Formula; Space group; experiment; Method; Formation energy [eV per atom]
TiO(OH)2; Amm2; -; r2SCAN+rVV10; -2.17
SbPoCl; No. 186; -; HSE06+D3; -0.45
bismuth cadmium sulfide Bi₂CdS₄; No. 227; -; DFT-PBEsol; -0.43
cobalt ruthenium gallium germanide CoRu₂Ga₃Ge₂; No. 2; -; DFT-PBE; -0.30
NaIO₃; No. 62; formation enthalpy = -481.8 kJ/mol (298.15 K, National Bureau of Standards evaluation of thermochemical measurements); r2SCAN+rVV10; -1.01
cesium gold niobium sulfide Cs₂AuNbS₄; No. 11; -; r2SCAN+rVV10; -1.20
Na2BaMgV2O8; P-3; -; DFT-r2SCAN; -2.79
In(H₂PO₂)₃; No. 148; -; DFT-r2SCAN; -1.24
Li₃Ge₂Cl₇; No. 2; -; r2SCAN+rVV10; -1.49
calcium palladium copper germanide Ca₂Pd₂CuGe₃; No. 38; -; DFT-r2SCAN; -0.64
La3NpO8; Pm-3m; -; DFT-r2SCAN; -3.38
intermetallic BaAl₄; No. 139; formation enthalpy = -28 kcal/mol (298 K); DFT-r2SCAN; -0.28
lanthanum rhodium silicide LaRhSi₂; No. 63; -; DFT-r2SCAN; -0.99
H2O; I41md; H2O (ice, P63/mmc): formation enthalpy = -292.05 kJ/mol (298 K); r2SCAN+rVV10; -1.06
RuIrSb2; P21/m; -; r2SCAN+rVV10; -0.23
zirconium niobium molybdenum nitride ZrNb₂MoN₄; No. 187; -; DFT (LDA); -1.37
lithium tungsten oxide Li₂WO₄; No. 2; Li2WO4 (R-3): formation enthalpy = -1603 kJ/mol; DFT-r2SCAN; -2.38
KLiAl2Sb2; P-6m2; -; r2SCAN+rVV10; -0.42
NaSb₃O₄I₂; No. 38; -; DFT-r2SCAN; -1.25
KGeP; No. 186; -; DFT-r2SCAN; -0.38
PbCu2SnTe3; Pnma; -; r2SCAN+rVV10; -0.15
Na₃(SeO₄)F; No. 215; -; DFT-r2SCAN; -1.78
RaHfSeS₂; No. 140; -; r2SCAN+rVV10; -2.05
intermetallic LaMgGa; No. 189; -; DFT-r2SCAN; -0.55